At the PBEsol level, alpha-Ti in P63/mmc shows a density of states within about 0.4 eV of the Fermi level of 1.209 states/eV per atom. According to LDA, the (100) surface plane of ordered Zr₀.₅Ti₀.₅Si in Pmn2₁ (film 7.5 angstroms in thickness) has a work function of 3.72 eV. At the PBEsol level, the (010) surface plane of In₂GaSb₃ in Imm2 (film 20.3 angstroms in thickness) shows an electron affinity of 4.26 eV. According to r2SCAN, the (010) surface plane of Cd₂ZnSeTe₂ in Imm2 (film 10.9 angstroms in thickness) has a surface energy of 0.31 J/m2. According to PET-OMat-S (machine-learned potential), GdScSi₂ in Amm2 (remark: without LO-TO splitting) has a top optical phonon of 351 cm-1. According to WC, the (010) surface plane of In₃PAsSb in Imm2 (film 10.9 angstroms in thickness) has an ionization energy of 4.58 eV. At the r2SCAN level, tin incorporated on the antimony sublattice (Sn_{Sb}) (site 3 of 6) in Ga₇AsSb₆ in Cm (1-in-18 replacement) (remark: doubtful) shows a density of states within about 0.4 eV of the Fermi level of 0.086 states/eV per atom. According to PBE, Zn₃STe₂ in I4̄m2 has an elastic Debye temperature of 247.3 K. At the HSE06 level, KTaO3 in P4mm shows a calculated band gap of 3.58 eV. In the lab, KTaO3 (perovskite, Pm-3m) shows a band gap of 3.5 eV (approximate). At the TPSS level, Y₂InCu₃O₆ in C2/m (remark: doubtful: it includes the strain energy of another functional's geometry) shows an energy of mixing from YCuO2 and InCuO2 in the R-3m structure of 22.11 meV/atom. According to HSE06@PBE, a nanosheet of calcium chloride (CaCl₂) in R3̄m (2 monolayers) has a calculated band gap of 7.24 eV. In experiments on bulk CaCl2 (Pnnm), the band gap is 10.5 eV (single crystal, XPS and quantum yield). At the PBE level, the (110) surface plane of zincblende Si₀.₅Ge₀.₅ (11.9 Å slab, dangling bonds saturated with H) shows an electron affinity of 3.49 eV. According to PBE, the (010) surface plane of ordered Ta₀.₂₅Nb₀.₇₅Ru in Cmmm (film 18.0 angstroms in thickness) has a mean distance to the nearest neighbour of 2.659 Å, a distance between the film's outermost nuclei of 17.15 Å and a shortest distance between two atoms of 2.580 Å. At the PBEsol level, a neutral zinc-on-tin antisite (Zn_{Sn}) in zinc tin nitride (ZnSnN₂) in P6̄m2 (pure-element reservoirs, 32-atom supercell) shows a defect formation energy of 0.65 eV. According to BLYP, ReSTe in F4̄3m (remark: doubtful: it includes the strain energy of another functional's geometry) has an energy of formation of -0.25 eV/atom. At the LDA level, the (100) surface plane of InGa₂Al₃Sb₆ in C2 (film 13.3 angstroms in thickness) (remark: doubtful: it includes the strain energy of another functional's geometry) shows a surface energy of 0.69 J/m2. At the PBEsol level, the (10-10) surface of Pt2Si in P-62m (22.5 Å film) shows a calculated band gap of 0.00 eV. According to r2SCAN, a neutral Nb-on-Ta antisite (site 3 of 5) in Ta5NbN6 in Pm (24-atom cell) (remark: doubtful) has a density of states within about 0.4 eV of the Fermi level of 0.105 states/eV per atom. At the MS2 level, the (110) surface of zinc-blende GaP in F-43m (9.7 Å film) shows an ionization energy of 5.60 eV. In experiments on it, the ionisation energy is 6.01 eV ((110) face). At the TPSS level, a neutral nitrogen vacancy (V_{N}) (next to 4 Si) in ordered Ge₀.₅Si₂.₅N₄ in R3̄m (28-atom supercell) shows a net spin moment of the cell of 0.920 μB and a largest spin moment on one atom of 0.181 μB. According to PW91, oxygen incorporated on the nitrogen sublattice (O_{N}) (next to 3 Nb, 2 Ta and 1 Zr) in ZrTa₂Nb₃N₆ in Amm2 (O doping level: 8.33%) has a density of states within about 0.4 eV of the Fermi level of 0.256 states/eV per atom. At the PBEsol level, Nb2Ti2C3N in I4/mmm shows an energy of formation of -1.04 eV/atom. At the r2SCAN level, boron incorporated on the silicon sublattice (B_{Si}) (site 4 of 5) in SnSi₅ in P3̄m1 (1-in-30 replacement) shows a density of states within about 0.4 eV of the Fermi level of 0.068 states/eV per atom. At the PBEsol level, the (110) surface plane of Li₂PdIn in F4̄3m (film 4.5 angstroms in thickness) shows a work function of 3.68 eV.